{"formula": "pyrite-type ZnO2(110) slab", "case": "slab thickness = 3.4 Å", "xc": "HSE06 hybrid DFT", "computed VBM–CBM gap [eV]": 3.50, "experimental value": "ZnO2 (Pa-3): band gap = 4.6 eV (nanostructure, optical absorption)"}
{"formula": "Sr2PtNiO6", "sg": "R-3, rhombohedral", "case": "neutral O monovacancy (VO), cell size N_atoms = 40", "xc": "PBE0", "remark": "doubtful", "computed largest gap near E_F [eV]": 1.239, "computed HOMO-LUMO energy gap ΔE_HL [eV]": 1.239}
{"formula": "RhCo2NiAl4", "sg": "R-3m", "xc": "OFR2", "density of states N(E) averaged over approximately E_F ± 0.2 eV [states/eV per atom]": 0.298, "DOS spin polarization near E_F [%]": 42.00, "largest on-site spin moment [μB]": 0.660}
{"formula": "YOs3B2", "sg": "P6/mmm", "case": "neutral Os-on-Y antisite, 36-atom cell, from the pure elements", "xc": "r²SCAN+SOC", "remark": "doubtful: it includes the strain energy of another functional's geometry", "defect formation energy [eV]": 3.57}